Simulation summary

At the r2SCAN+rVV10 level, Al1 Ge2 O6 Rb1 [P-31m, trigonal] shows a V/N of 14.1 A^3/atom.

At the r2SCAN+rVV10 level, NaCl-type cuprous hydride shows a V/N of 7.0 A^3/atom. Experimentally, CuH (P63mc) has a volume of 8.36 Å³/atom (diffraction).

According to r²SCAN, Li2 S3 Ti1 [C2/m, monoclinic] has a V/N of 16.4 A^3/atom.

At the PBE0 level, Sr2MgGe2O7 melilite shows a V/N of 14.9 A^3/atom.

At the r²SCAN level, Al1 As1 Ca2 S2 [R3m, rhombohedral] shows a V/N of 23.2 A^3/atom.

At the r²SCAN level, ScZr2Sb [P42/mmc] shows a V/N of 22.2 A^3/atom.

At the r²SCAN level, lithium titanium oxyphosphate [Pnma, orthorhombic] shows a V/N of 10.7 A^3/atom. Measurements on it find a volume of 10.67 Å³/atom (diffraction).

At the r2SCAN+rVV10 level, Bi1 Na1 Ni3 S2 [R-3m, rhombohedral] shows a V/N of 17.5 A^3/atom.

At the r²SCAN level, F3 O1 Ru1 [C2, monoclinic] shows a V/N of 12.3 A^3/atom.

At the r²SCAN level, Li6MgPb2 [P3m1] (no spin) shows a V/N of 19.1 A^3/atom.

At the r²SCAN level, B1 C2 La1 N2 [R-3m, rhombohedral] shows a V/N of 17.6 A^3/atom.

According to r2SCAN+rVV10, KBaNb2Se6 [Cm] has a V/N of 26.6 A^3/atom.

At the r²SCAN level, Ge2 Ni3 Pt3 Si1 [P-62m, hexagonal] (no spin) shows a V/N of 13.2 A^3/atom.

At the r²SCAN level, Li4Ta2S7 [C2/m] shows a V/N of 19.3 A^3/atom.

According to r2SCAN+U, Ba2 Mn1 O6 Si1 [P21, monoclinic] has a V/N of 14.7 A^3/atom.

According to r²SCAN, RbAgZn2Se3 [P42/mmc] has a V/N of 26.6 A^3/atom.

At the r²SCAN level, kaliochalcite (KCu2H3O2(SO4)2) shows a V/N of 10.6 A^3/atom.

According to r²SCAN, Cr1 Mo1 P1 [Pnma, orthorhombic] has a V/N of 13.0 A^3/atom.

At the r²SCAN level, Ge1 Nb1 Sn4 Th3 [Cmcm, orthorhombic] shows a V/N of 26.0 A^3/atom.

At the GGA-PBE level, Hf5 Mg2 Rh6 W5 [P-3m1, trigonal] shows a V/N of 16.7 A^3/atom.

At the r²SCAN level, GdPtSi [P-6m2] shows a V/N of 20.4 A^3/atom.

At the GGA-PBEsol level, B2 Bi1 Lu1 O6 [P-1, triclinic] shows a V/N of 11.7 A^3/atom.

At the r²SCAN level, Sr6Sn2OF [Fm-3m] shows a V/N of 27.8 A^3/atom.

At the r²SCAN level, Cs5 Mn1 O4 [P-1, triclinic] shows a V/N of 27.9 A^3/atom.

At the r²SCAN level, Fe1 O8 Sn1 Sr4 [P4/mmm, tetragonal] shows a V/N of 14.0 A^3/atom.

According to GGA-PBE, L21 LuCu2In has a V/N of 17.7 A^3/atom. Measurements on it find a volume of 17.24 Å³/atom (diffraction).

According to PBE+U, Co1 F4 Li1 [Pnc2, orthorhombic] has a V/N of 11.1 A^3/atom. In the lab, Co1 F4 Li1 (P21/c) shows a volume of 10.65 Å³/atom (diffraction).

At the r²SCAN level, RbBaBiHfO6 [F-43m] shows a V/N of 14.7 A^3/atom.

According to r2SCAN+rVV10, As1 Cs1 O6 S1 [Cmcm, orthorhombic] has a V/N of 16.0 A^3/atom.

According to GGA-PBE, Ac1 Au2 [P6/mmm, hexagonal] has a V/N of 26.7 A^3/atom.

At the r2SCAN+rVV10 level, RbNaSe3 [Cmc21] (no spin) shows a V/N of 29.3 A^3/atom.

According to r²SCAN, Lu12 Ni5 Pd2 [Imm2, orthorhombic] has a V/N of 21.6 A^3/atom.